Mg2Rh2Zn [P4/mbm], neutral Mg self-interstitial, cell size N_atoms = 40
functional: DFT (r2SCAN)
maximum atomic displacement in the host lattice: 0.670 angstrom

Sr5Zn2(001) slab [C2/c], 8.1 Å slab
functional: DFT (r2SCAN)
E_surf: 0.5 J/m2

Cu2Pt3 [P-3m1]
functional: MEAM (force field)
incompressibility: 210 GPa

Ga2YZn6 [P4/mmm], La at the Y position, 1 of 4 replaced
functional: hybrid DFT (HSE06)
DOS within ~0.4 eV of EF: 0.208 states/eV per atom

Ca2O7V2 [C2/m]
functional: hybrid DFT (HSE06)
calculated minimum vertical band gap: 5.062 eV
measured: Ca2O7V2 (P-1): band gap 2.67 eV (powder, UV-visible absorption edge)

CaLa2N4Th(100) slab [I4/mmm], 7.7 Å slab
functional: r2SCAN+D4
conduction band minimum below the vacuum level: 1.4 eV

C3Cr2N5Ti6 [P1], neutral C vacancy (site 2 of 3), cell size N_atoms = 32
functional: r2SCAN+rVV10
DOS within ~0.4 eV of EF: 0.314 states/eV per atom
spin polarization P close to the Fermi level: -8.12 %
net spin magnetic moment per cell: 8.757 Bohr magnetons
maximum local spin moment: 2.358 Bohr magnetons

AsNb [I41md], In at the Nb position, 1 of 18 replaced
functional: rev-vdW-DF2
calculated occupied-unoccupied gap: 0.000 eV

Al3Ga2Mg3Pd [P31m], neutral Ga vacancy, 27-atom supercell, elemental reference states
functional: DFT (PBEsol)
formation energy E_f: 1.3 eV

AlB2-type B2Mo, Nb at the Mo position, x_Nb = 12.5%
functional: DFT (PBEsol)
DOS within ~0.4 eV of EF: 0.472 states/eV per atom

Cd2HgS2Se [Imm2], P at the Se position, 1 of 5 replaced
functional: DFT-LDA
remark: doubtful: the moment doesn't fit the electron count, so bands are partly filled on this k-mesh
net spin magnetic moment per cell: 0.745 Bohr magnetons
maximum local spin moment: 0.184 Bohr magnetons

Fe4GaTi5 [P4/mmm]
functional: hybrid DFT (HSE06)
DOS within ~0.2 eV of EF: 0.219 states/eV per atom

CuPd3Pt2 [P4/mmm], neutral Pt vacancy, cell size N_atoms = 54
functional: DFT (r2SCAN)
mean outward displacement of first-shell atoms from the defect site: -0.056 angstrom
maximum atomic displacement in the host lattice: 0.073 angstrom

CuLaMgZn [F-43m]
functional: PET-MAD-S 1.6 (machine-learned potential)
E_form: -0.3 eV per atom

BeBr4Cu2(100) slab [I-42m], 8.4 Å slab
functional: SCAN+rVV10
ionization potential (IP): 5.8 eV

TiVZn4 [P4/mmm]
functional: DFT (r2SCAN)
cell volume per atom: 14 Å^3/atom

LaRhSn [P-62m]
functional: DFT (r2SCAN)
unit-cell edge length a: 7.522 angstrom
lattice constant c: 4.231 angstrom
density: 8.662 g cm⁻³
mean nearest-neighbor separation: 2.922 angstrom
closest atom–atom distance: 2.803 angstrom
measured: a = 7.487, c = 4.222 Å (powder X-ray diffraction)

FeCo4Pt5 [Pmmm], (110) surface, 8.6 Å film
functional: EAM (force field)
E_surf: 2.4 J/m2

BiGa3(0001) slab [P63/mmc], 6.9 Å slab
functional: DFT (PBEsol)
remark: doubtful
DOS within ~0.2 eV of EF: 0.527 states/eV per atom

AgSbSe3(100) slab [C2/m], 20.4 Å slab
functional: DFT-LDA
remark: doubtful: it includes the strain energy of another functional's geometry
E_surf: 0.3 J/m2

Zr6TeSSe10 [P1]
functional: TPSSh
calculated band gap Eg: 0.8 eV

Ag2BaGe2 [Fmmm]
functional: PET-MAD-S 1.6 (machine-learned potential)
cell volume per atom: 23 Å^3/atom
measured: Ag2BaGe2 (I4/mmm): volume 22.42 Å³/atom (diffraction)

HfNb6Mo2 [C2/m], (100) surface, 9.8 Å film
functional: PET-OMat-S (machine-learned potential)
E_surf: 2.6 J/m2

β-BeO
functional: hybrid DFT (HSE06)
calculated largest energy gap near the Fermi level: 9.178 eV
calculated occupied-unoccupied gap: 9.178 eV
measured: BeO (wurtzite, P63mc): band gap 10.5 eV (approximate value)

Pb4SnSSe4 [C2/m]
functional: DFT (r2SCAN)
cell volume per atom: 28 Å^3/atom

Al7As2Sb5 [Cm], neutral Al vacancy (site 7 of 7), cell size N_atoms = 42
functional: hybrid DFT (HSE06)
calculated occupied-unoccupied gap: 0.000 eV

ordered Cd1.5Hg0.5GeTe4 [C2]
functional: LC-ωPBE
remark: doubtful: it includes the strain energy of another functional's geometry
mixing energy relative to Hg2GeTe4 and Cd2GeTe4 in the I-42m structure: 0.464 meV/atom

HfPt3S8 [C2/m], sheet, 2 layers
functional: HSE06+D3
electron effective mass: 0.31 m₀

Sr2PdCu4Sb3 [P-4m2], neutral Pd-on-Cu antisite (site 2 of 3), 30-atom cell
functional: DFT (PBEsol)
DOS within ~0.4 eV of EF: 0.330 states/eV per atom

Bi2GaTa3Zr3 [P-62m]
functional: MACE-MPA-0 (machine-learned potential)
E_form: -0.2 eV per atom

ordered Sr0.5Ca0.5ZnO2 [Pmn21]
functional: rigid-ion Morse (force field)
cell volume per atom: 13 Å^3/atom

AlHLiO5P [P-1], neutral Al vacancy (site 2 of 2), 36-atom supercell, elemental reference states
functional: DFT (PBEsol)
formation energy E_f: 13.3 eV